With derived from the study of a defect (r²SCAN, against HSE06's band edges), and from the study of self-trapping (r²SCAN, with the carrier's self-interaction removed), we obtain for Y2Si2O7 in P2_1/m, monoclinic an energy cost of replacing a hole with a proton of -1.08 eV.
Calculations on Sc2RuAg in Fm-3m, cubic with r²SCAN+rVV10 yield a bulk modulus of 126 GPa.
Calculations on a (011) slab of Ca2PdZn2 in Immm, orthorhombic with r²SCAN+rVV10 yield a work function φ of 2.82 eV.
With r²SCAN+U, we obtain for maricite NaNiPO4 in Pnma, orthorhombic a rigidity modulus of 50 GPa and a modulus of elasticity of 130 GPa.
Calculations on Dy3Ni2B2N3 in I4/mmm, tetragonal with r2SCAN yield a formation energy per atom of -1.39 eV atom⁻¹.
With r2SCAN, we obtain for ErPt2Si2 in P4/nmm, tetragonal a formation energy per atom of -1.15 eV atom⁻¹.
Calculations on PrScGe in I4/mmm, tetragonal with r2SCAN yield a rigidity modulus of 47 GPa and a modulus of elasticity of 115 GPa.
Calculations on a (001) slab of Sr2Cu6As5 in I4/mmm, tetragonal with r2SCAN yield a γ_surf of 0.70 J/m^2.
Calculations on the (011) surface of SrGaP in Pnma with r2SCAN yield a γ_surf of 0.78 J/m^2.
With r2SCAN, we obtain for Ba9Sc2Si6O24 in R-3, rhombohedral a calculated smallest direct gap of 5.12 eV.
With r2SCAN, we obtain for Na2VO3 in C2/m an atomic volume of 10.7 Å³/atom.
With r²SCAN+rVV10, we obtain for CuHg8As8P7 in Cm, monoclinic a crystal density of 7.48 g/cm3, an energy relative to the most stable decomposition products of 137 meV/atom, a crystal binding energy relative to isolated atoms of 2.37 eV atom⁻¹ and a DOS at the Fermi level of 0.23 per eV per atom.
With r2SCAN, we obtain for the (02-21) surface of LiTi2Ir3 in P-3m1 a γ_surf of 2.77 J/m^2.
With r2SCAN, we obtain for Sr6Ca2Co5Fe3O24 in P2 a formation energy per atom of -2.07 eV atom⁻¹.
With r2SCAN, we obtain for a (011) slab of MgTeO4 in P2_1/c, monoclinic a γ_surf of 1.08 J/m^2.
Calculations on Sc3SiTe2 in C2/m, monoclinic with r²SCAN+rVV10 yield a formation energy per atom of -1.22 eV atom⁻¹.
With r²SCAN+U, we obtain for SrCoRuO5 in C2/c, monoclinic a largest atomic magnetic moment of 2.75 Bohr magnetons, a μ0M of 0.11 T and a lowest energy among non-FM spin configurations, referenced to FM of -209 meV per magnetic atom.
Calculations on MgAlSi in Pnma with r2SCAN yield a crystal density of 2.51 g/cm3, an energy relative to the most stable decomposition products of 77 meV/atom, a crystal binding energy relative to isolated atoms of 3.35 eV atom⁻¹ and a DOS at the Fermi level of 0.24 per eV per atom.
Calculations on Ca7NiMo8O32 in P1 with r²SCAN, from the elastic constants yield a longitudinal sound velocity vl (polycrystalline average) of 5.34 km s⁻¹, a vt (polycrystal) of 2.89 km s⁻¹ and a Debye temperature θD calculated from elastic constants of 407 K.
Calculations on a (170) slab of CaCuIn2 in Cmcm, orthorhombic with r2SCAN yield a work function φ of 3.28 eV.
Calculations on K2NiF4-type K2MgF4 with r2SCAN yield an atomic volume of 14.7 Å³/atom.
With r²SCAN+rVV10, we obtain for NiZnGa in I4/mmm a formation energy per atom of -0.24 eV atom⁻¹.
With r2SCAN, we obtain for R-Nb2O5 a rigidity modulus of 55 GPa and a modulus of elasticity of 148 GPa. Experiment gives Nb2O5 (P2/m) a shear modulus of 58.5 GPa (polycrystal, 295 K, sonic resonance). Experiment gives Nb2O5 (phase not stated) a Young's modulus of 171 GPa (ceramic, 298 K, extrapolated to zero porosity).
With r²SCAN+U, we obtain for GdNiO3 in Pnma (remark: the magnetic order is undecided) a largest atomic magnetic moment of 6.86 Bohr magnetons, a μ0M of 1.72 T and a lowest energy among non-FM spin configurations, referenced to FM of 1 meV per magnetic atom. In the lab, it shows a saturation moment per atom of 1.5 μB (powder, in a saturating field, 2 K, magnetization to 14 T).
Calculations on MnBe2Si in I-4m2, tetragonal with r2SCAN yield an atomic volume of 9.8 Å³/atom.
Calculations on CaPbTe2 in R-3m, rhombohedral with HSE06 with spin-orbit coupling yield an offset of the lowest direct bandgap above the fundamental bandgap (HSE06 hybrid functional with spin–orbit interaction) of 0.00 eV and a spin–orbit lowering of the HSE06 gap Eg of 0.88 eV.
Calculations on In4Te3 in Pnnm with r2SCAN yield a rigidity modulus of 16 GPa and a modulus of elasticity of 39 GPa.
With r2SCAN, we obtain for DyPdPb in P-62m, hexagonal a crystal density of 11.74 g/cm3, an energy relative to the most stable decomposition products of -52 meV/atom and a DOS at the Fermi level of 0.29 per eV per atom.
With r2SCAN, we obtain for TiMn6Sn6 in P6/mmm, hexagonal (remark: the magnetic order is undecided) a net spin moment of 0.00 μB/atom.
With r2SCAN, we obtain for InAl31N32 in P-43m a crystal density of 3.44 g/cm3, an energy relative to the most stable decomposition products of 33 meV/atom and a crystal binding energy relative to isolated atoms of 5.72 eV atom⁻¹.
With r2SCAN, we obtain for HfTiO4 in Cmmm, orthorhombic an atomic volume of 11.5 Å³/atom.
With r2SCAN, we obtain for Ca3Al2N4 in P2_12_12_1, orthorhombic a formation energy per atom of -1.34 eV atom⁻¹.